PW91 run on MnCd2ZnO4 in P3m1 finished: net magnetic moment = 0.60 μB per atom
r²SCAN+D4 run on InGaSb2 in P3m1 (remark: without LO-TO splitting) finished: highest zone-center phonon frequency = 210 cm⁻¹
BLYP run on IrCo3 in Pmm2 finished: density of states within about 0.2 eV of the Fermi level = 1.157 states/eV per atom, mean Fermi velocity = 2.736 10⁵ m/s, spin polarisation near the Fermi level = -26.74 %, largest spin moment on one atom = 1.793 μB
PET-MAD-S 1.6+D3(BJ) (machine-learned potential) run on Ga8Se7S in P3m1, +1% biaxial strain in the (0001) plane finished: energy relative to the unstrained cell = 1.804 meV/atom, mean in-plane stress, positive in tension = 1.180 GPa
PW91 run on Ba2Au3Sb3O8 in R32, at 5 GPa finished: volume = 15.9 Å³ per atom
PBE run on Zn4SbB3O10 in Cm finished: calculated smallest direct gap = 3.031 eV
r2SCAN run on VWO5 in I4mm finished: formation energy = -2.23 eV per atom
PBE+D2 run on CaCl2-type VO2 in Pnnm (remark: doubtful: it includes the strain energy of another functional's geometry) finished: formation energy = -2.43 eV per atom [measured: V2O4 (alpha, P21/c): formation enthalpy = -1427.2 kJ/mol, or -2.4653 eV/atom (298 K)]
PBE run on In3GaS4, 2D slab, +1% biaxial strain in its plane finished: mean electron effective mass = 0.24 electron masses
LDA run on Fe2CoAl in P4/mmm finished: net magnetic moment = 1.34 μB per atom
PET-MAD-S 1.6 (machine-learned potential) run on Ba2ZnBi2 in Ibam finished: formation energy = -0.95 eV per atom
PBE+SOC run on Nb2AsP in Imm2 (remark: doubtful: the k-mesh, or the interpolation on it, may be too coarse) finished: mean Fermi velocity = 3.072 10⁵ m/s
PBEsol run on Li2AuSb in F-43m finished: volume = 17.3 Å³ per atom [measured: volume = 16.71 Å³/atom (diffraction)]
PBE run on InSc2GaN4 in I-4m2 finished: formation energy = -0.80 eV per atom
PBEsol run on NiCrP in P-62m finished: density = 6.966 g/cm³, mean distance to the nearest neighbour = 2.289 Å, lattice constant a = 6.009 Å, lattice constant c = 3.239 Å, mean distance from the Ni site to its 11 nearest neighbours = 2.546 Å
MACE-MPA-0 (machine-learned potential) run on Al3As2Sb in Imm2, +2% uniaxial strain along [010] (remark: without LO-TO splitting) finished: highest zone-center phonon frequency = 318 cm⁻¹
PBEsol run on delafossite AgRhO2 in R-3m finished: volume = 12.6 Å³ per atom
rev-vdW-DF2 run on Sn3C2Ge in P3m1 finished: density of states within about 0.4 eV of the Fermi level = 0.205 states/eV per atom
HSE06 run on RbTiOSe in Pmm2 finished: net magnetic moment = 0.25 μB per atom
LDA run on TiNbCo4 in F-43m finished: density of states within about 0.2 eV of the Fermi level = 1.584 states/eV per atom, largest spin moment on one atom = 0.000 μB
MACE-MPA-0 (machine-learned potential) run on ZrMoSi4 in P2, +0.8% biaxial strain in the (010) plane finished: energy relative to the unstrained cell = 1.953 meV/atom, mean in-plane stress, positive in tension = 2.579 GPa
HSE06@PBE run on γ-Zn3P2O8 in P21/c, -1% uniaxial strain along [010] finished: calculated smallest direct gap = 5.783 eV
PBE run on cadmium metastannate in C2/m, +1.2% uniaxial strain along [010] finished: energy relative to the unstrained cell = 1.064 meV/atom, uniaxial stress, positive in tension = 1.950 GPa
PBEsol run on 18H-silicon carbide, -1% biaxial strain in the (11-20) plane finished: volume = 10.2 Å³ per atom [measured: unstrained SiC (R3m): volume = 10.35 Å³/atom (diffraction)]